Computed values

crystal; symmetry; observed; functional; result
Ag3SnF7; No. 8; -; r2SCAN meta-GGA; "electronic permittivity 2.91; ionic permittivity 7.14; refractive index 1.71; birefringence 0.006; reflectance below the gap 0.068; electronic polarisability 14.6 Å³ per formula unit"
BaGeS3; P21/c; -; HSE06 hybrid DFT; "electronic permittivity 4.78; refractive index 2.19; birefringence 0.167; reflectance below the gap 0.139; electronic polarisability 17.6 Å³ per formula unit"
Sr2ZnAsN; P21/m; -; HSE06 hybrid DFT; "electronic permittivity 7.13; refractive index 2.67; birefringence 0.424; reflectance below the gap 0.207; electronic polarisability 18.1 Å³ per formula unit"
cubic Mg2Sn; -; electronic permittivity 16.4 (near-infrared refractive index), refractive index 4.2 (at 550 nm, approximate value); HSE06 hybrid DFT; "electronic permittivity 15.7; refractive index 3.96; birefringence 0.000; reflectance below the gap 0.356; electronic polarisability 15.3 Å³ per formula unit"